Calculated properties

Crystal; Space group; System; Theory; Calculated Eg^dir [eV]; experiment
hexagonal BN; -; +1.2% (0001) biaxial strain; HSE06; 5.885; BN (hexagonal layered, P63/mmc): smallest direct gap 6.36 eV (film, 300 K, photocurrent excitation spectroscopy)
Ge₂O₈TiZr; No. 44; -; GLLB-SC; 3.835; -